Computed values

1. tetragonal zinc aluminum selenide [I41/amd, #141], Sn_Al center, site fraction 1/8: r²SCAN lattice constant a 7.556 Å, unit-cell edge length c 10.69 Å, average bond length at the dopant site (6 nearest neighbors) 2.764 Å, volume change per atom 2.718 %
2. Ca2SnO4 [Pbam], V substituting for Ca, 1 in 8: HSE06 lattice constant a 5.729 Å, b 9.736 Å, unit-cell edge length c 3.235 Å, average bond length at the dopant site (7 nearest neighbors) 2.358 Å, volume change per atom -0.952 %
3. monoclinic PdNb2S6 [C2/m, #12]: r2SCAN+D3(BJ) lattice constant a 11.79 Å, b 3.271 Å, unit-cell edge length c 9.927 Å, volumetric mass density 4.657 g/cm³, nearest-neighbor distance averaged over all atoms 2.397 Å, conventional unit cell angle β 115.5 degrees
4. Ta2S, Cl_S center in a sheet, site fraction 1/8: r²SCAN lattice constant a 3.305 Å, vertical height h between the lowest and highest atoms 8.026 Å, average bond length at the dopant site (5 nearest neighbors) 3.070 Å, relative change in area per atom -0.709 %
5. tetragonal ScMn2Ga4 [I4/mmm, #139]: r²SCAN lattice constant a 6.467 Å, unit-cell edge length c 5.232 Å, volumetric mass density 6.584 g/cm³, nearest-neighbor distance averaged over all atoms 2.610 Å, separation of the closest pair of atoms 2.571 Å
6. Ga2PAs [Pm]: r²SCAN lattice constant a 6.807 Å, b 3.931 Å, unit-cell edge length c 13.03 Å, conventional unit cell angle β 100.0 degrees
7. tetragonal YNb2Al4 [I4/mmm, #139], W_Nb center, site fraction 1/8: r²SCAN lattice constant a 6.862 Å, unit-cell edge length c 5.452 Å, average bond length at the dopant site (10 nearest neighbors) 2.782 Å, volume change per atom -1.040 %
8. rhombohedral CsTlCl2 [R3m, #160], Cd_Tl center, 25% Cd-doped: PBEsol lattice constant a 4.606 Å, unit-cell edge length c 23.44 Å, average bond length at the dopant site (6 nearest neighbors) 3.228 Å, volume change per atom 0.416 %
9. orthorhombic Ca3SiO [Imma, #74]: r²SCAN lattice constant a 6.636 Å, b 9.387 Å, unit-cell edge length c 6.658 Å; vs expt.: a = 6.67, b = 9.43, c = 6.67 Å (powder X-ray diffraction, on the paper's own axes)
10. Cr3Si-type Nb3Pt, Pb_Nb center, site fraction 1/24: r²SCAN lattice constant a 5.189 Å, average bond length at the dopant site (14 nearest neighbors) 3.063 Å, volume change per atom 1.013 %
11. monoclinic Mg3CdZn2Te6 [Cm, #8], Li_Zn center (site 1 of 2), 25% Li-doped: r²SCAN lattice constant a 19.85 Å, b 4.495 Å, unit-cell edge length c 8.939 Å, average bond length at the dopant site (4 nearest neighbors) 2.753 Å, volume change per atom 0.392 %
12. monoclinic HfZr5C4 [C2/m, #12]: r²SCAN lattice constant a 14.40 Å, b 3.331 Å, unit-cell edge length c 6.666 Å, volumetric mass density 7.303 g/cm³, nearest-neighbor distance averaged over all atoms 2.283 Å, conventional unit cell angle β 103.9 degrees
13. LaPdSn2 [Cmcm]: r²SCAN lattice constant a 4.563 Å, b 19.21 Å, unit-cell edge length c 4.633 Å, volumetric mass density 7.895 g/cm³, nearest-neighbor distance averaged over all atoms 2.843 Å, separation of the closest pair of atoms 2.595 Å
14. Sn2Ge7C3 [Cm], Si substituting for C (site 2 of 3), 1 in 9: r²SCAN lattice constant a 16.52 Å, b 3.781 Å, unit-cell edge length c 7.518 Å, average bond length at the dopant site (4 nearest neighbors) 2.410 Å, volume change per atom 3.244 %
15. tetragonal BeGeSb2 [I-42d, #122]: r²SCAN lattice constant a 5.868 Å, unit-cell edge length c 11.79 Å
16. trigonal CdZn5S4Te2 [P3m1, #156]: r²SCAN lattice constant a 4.041 Å, unit-cell edge length c 19.89 Å
17. triclinic Ag5In4 [P-1, #2]: r²SCAN lattice constant a 4.319 Å, b 5.034 Å, unit-cell edge length c 9.302 Å
18. orthorhombic Pb4S3Se [Fmm2, #42]: r²SCAN lattice constant a 8.534 Å, b 12.03 Å, unit-cell edge length c 8.591 Å
19. orthorhombic In2AlAs3 [Imm2, #44]: r²SCAN lattice constant a 4.211 Å, b 12.63 Å, unit-cell edge length c 5.960 Å, volumetric mass density 5.042 g/cm³, nearest-neighbor distance averaged over all atoms 2.518 Å, separation of the closest pair of atoms 2.452 Å
20. rhombohedral La5As4Bi [R-3m, #166]: r²SCAN lattice constant a 4.435 Å, unit-cell edge length c 54.77 Å
21. C11b Cr2Al, Re_Cr center, site fraction 1/18: r²SCAN lattice constant a 2.938 Å, unit-cell edge length c 8.672 Å, average bond length at the dopant site (4 nearest neighbors) 2.443 Å, volume change per atom 1.041 %
22. rhombohedral Nb3Mo3CoAl [R3, #146], Fe_Co center, site fraction 1/4: r²SCAN lattice constant a 7.103 Å, unit-cell edge length c 8.695 Å, average bond length at the dopant site (12 nearest neighbors) 2.811 Å, volume change per atom 0.199 %
23. wurtzite-derived Mg2PN3, B_P center, site fraction 1/6: r²SCAN lattice constant a 9.643 Å, b 5.658 Å, unit-cell edge length c 4.668 Å, average bond length at the dopant site (4 nearest neighbors) 1.570 Å, volume change per atom -0.980 %
24. rhombohedral Ba3SeF3 [R-3, #148]: r²SCAN lattice constant a 7.767 Å, unit-cell edge length c 22.41 Å
25. half-Heusler ZrIrAs [F-43m]: r²SCAN lattice constant a 6.124 Å
26. rhombohedral ScInO3 [R3, #146], P_O center (site 2 of 2), site fraction 1/24: r²SCAN lattice constant a 5.490 Å, unit-cell edge length c 15.18 Å, volume change per atom 2.644 %
27. rhombohedral LaPtNiAl [R3m, #160], Ga_Al center, site fraction 1/8: r²SCAN lattice constant a 4.262 Å, unit-cell edge length c 15.13 Å, average bond length at the dopant site (6 nearest neighbors) 2.524 Å, volume change per atom -0.080 %
28. rhombohedral Sc7TaPt2Pd4Zn2 [R3m, #160], distant dopant pair: r²SCAN lattice constant a 9.271 Å, unit-cell edge length c 23.06 Å, minimum Ta–Ta separation 5.634 Å
29. β1-Cu3Al, Mn_Al center, site fraction 1/8: r²SCAN lattice constant a 5.789 Å, average bond length at the dopant site (8 nearest neighbors) 2.541 Å, volume change per atom 0.364 %
30. monoclinic SrCa3Zn [Cm, #8]: r²SCAN lattice constant a 13.59 Å, b 4.213 Å, unit-cell edge length c 14.61 Å, volumetric mass density 2.356 g/cm³, nearest-neighbor distance averaged over all atoms 3.222 Å, conventional unit cell angle β 113.0 degrees
31. ZrMo2VS8 [Pmm2]: r2SCAN+D3(BJ) lattice constant a 3.255 Å, b 12.11 Å, unit-cell edge length c 5.697 Å
32. trigonal Ta3Nb4CN6 [P3m1, #156], As_N center (site 1 of 6), 16.7% As-doped: r²SCAN lattice constant a 3.007 Å, unit-cell edge length c 20.99 Å, average bond length at the dopant site (6 nearest neighbors) 2.574 Å, volume change per atom 7.628 %